Simulation summary

Sc2GeTe4 [C2/m]
functional: r2SCAN+rVV10
magnetic moment per atom: 0.0 μ_B/atom

Ta2Si (ditantalum silicide) [I4/mcm, tetragonal]
functional: r2SCAN
ω_log (r2SCAN): 15.3 meV
clean-limit London penetration depth (r2SCAN): 64 nm
coherence length ξ of the defect-free superconductor calculated with the r2SCAN functional: 1465 nm
twice the first moment of the Eliashberg function α²F(ω) in r2SCAN: 147 meV²

W4ZrO12 [I4/mmm, tetragonal]
functional: HSE06
computed energy gap: 0.0 eV

Ta2Cr2O11 [R-3m, rhombohedral]
functional: r2SCAN
density ρ: 4.83 g/cm3
decomposition energy ΔEd (compound minus competing phases): -26 meV atom⁻¹
E_coh: 5.97 eV per atom

KNiIO6 [P312], temperature: 300
functional: Boltzmann equation in PET-OMat, on a structure that the potential relaxed and DFT didn't
fractional contribution of the wave-like channel to κph at room temperature from the BTE using a machine-learning potential (MLP): 2.00 %
four-phonon scattering fraction for heat-carrying phonons at room temperature (BTE, MLIP): 8.0 %
phonon MFP at 50% of cumulative κL at room temperature from the Boltzmann transport equation with an MLIP: 24.4 nm
300 K lattice thermal conductivity (LTC) along a from the Peierls–Boltzmann equation using a machine-learned potential: 9.45 W m⁻¹ K⁻¹
bb component of the lattice thermal conductivity tensor at room temperature (BTE with MLIP force constants): 9.45 W m⁻¹ K⁻¹
phonon thermal conductivity along the c axis at room temperature from the BTE with an ML potential: 1.26 W m⁻¹ K⁻¹

LaZn9Al2 [I41/amd]
functional: r2SCAN
formation energy from the elements: -0.2 eV per atom

arsenopyrite-type FeSbS
functional: rev-vdW-DF2
volume per atom: 17 Å³ per atom
observed: volume = 16.59 Å³/atom (diffraction)

InYTe2 [R-3m, rhombohedral]
functional: HSE06, of the electrons alone, at long wavelengths
refractive index n: 3.079
double refraction: 0.219

Ag4SrSi2 [Cmmm, orthorhombic]
functional: r2SCAN
a* − b*: -2.2

Ag2CdSnTe4 [I-4], temperature: 900, bands: hse06, carriers: electrons, doping: 19
functional: phonons at Γ and the response to a field (r2SCAN)
zero-frequency dielectric constant ε(0) given to AMSET: 13.7
effective polar phonon frequency in energy units: 17 meV

AlRh4Sc3 [R-3m, rhombohedral]
functional: r2SCAN
G: 74 GPa
elastic modulus (E): 193 GPa

In5Te6 [C2/m, monoclinic]
functional: Ziman's formula (on r2SCAN's electron-phonon coupling, with PBEsol's spin-orbit correction)
relative increase in electron-phonon resistivity with temperature at room temperature in r²SCAN (spin-orbit correction included, if any): 0.342 % per K

orthorhombic PdS2 [Pbca]
functional: r2SCAN+rVV10
density ρ: 4.95 g/cm3
decomposition energy ΔEd (compound minus competing phases): -30 meV atom⁻¹
E_coh: 3.88 eV per atom
observed: density = 4.91 g/cm³

Mg5ZnO6 [C2/m]
functional: HSE06
computed energy gap: 5.5 eV

Mg3CdSe4 [P-43m]
functional: r2SCAN+rVV10
formation energy from the elements: -1.3 eV per atom

Cu2ZnSiSe2S2 [C2], (001) surface
functional: r2SCAN
remark: may be polar
surface formation energy: 0.6 J/m^2

Sr4Mn3O10 [Cmce]
functional: r2SCAN+U
formation energy from the elements: -2.6 eV per atom

Hf3C2O [C2/m, monoclinic]
functional: r2SCAN+rVV10
formation energy from the elements: -1.7 eV per atom

CrB-type NbB [Cmcm]
functional: r2SCAN
electrical resistivity due to phonon scattering at room temperature along the least resistive direction: 8.37 uOhm cm

double perovskite Sc2MnNiO6
functional: r2SCAN
density ρ: 5.10 g/cm3
decomposition energy ΔEd (compound minus competing phases): 23 meV atom⁻¹
E_coh: 6.08 eV per atom

Ca2Na5 (107) [I4/mmm, tetragonal]
functional: r2SCAN
work function Φ: 2.8 eV

ZnCdHg2S4 [I-4, tetragonal]
functional: r2SCAN+rVV10
formation energy from the elements: -0.5 eV per atom

Ag2GeS3 (110) [Cc, monoclinic]
functional: r2SCAN
surface formation energy: 0.3 J/m^2

Bi2SrO6 [P-31m, trigonal]
functional: QSGW
Eg^dir (QSGW): 4.50 eV

ScBO2Se [Cmc21, orthorhombic]
functional: r2SCAN+rVV10
volume per atom: 17 Å³ per atom

Zn4Mg4Ba5 [I4/m, tetragonal]
functional: r2SCAN
magnetic moment per atom: 0.0 μ_B/atom

BiY3Se2 [P-3m1, trigonal]
functional: r2SCAN
electrical resistivity due to phonon scattering at room temperature along the least resistive direction: 50.29 uOhm cm

Ti3Mg2O8 [P63mc, hexagonal]
functional: r2SCAN+U
mean free path at which the normalized cumulative κph reaches 0.5 at room temperature in r²SCAN+U BTE calculations: 14.5 nm
orientation-averaged κph at room temperature with all elements monoisotopic (Boltzmann transport, r2SCAN with a Hubbard U correction): 5.04 W m⁻¹ K⁻¹
four-phonon contribution to the total scattering rate of heat-carrying phonons at room temperature (BTE, r2SCAN+U): 10.2 %

Ti3GaN2 [P63/mmc, hexagonal]
functional: r2SCAN
magnetic moment per atom: 0.0 μ_B/atom

Ta2HfTe6 [C2/m, monoclinic]
functional: r2SCAN+rVV10
remark: the magnetic order is undecided
maximum magnetic moment on an individual atom: 0.19 Bohr magnetons
μ0M: 0.03 T
magnitude of the spin polarization at the Fermi level: 2 %
min(E_non-FM) − EFM: 0.0 meV per magnetic atom

SrCuGe3 [I4mm]
functional: r2SCAN
computed energy gap: 0.0 eV

wurtzite gallium mononitride [P63mc, hexagonal]
functional: an optimally tuned hybrid with spin-orbit coupling
computed energy gap: 3.5 eV
observed: band gap = 3.4 eV (hexagonal)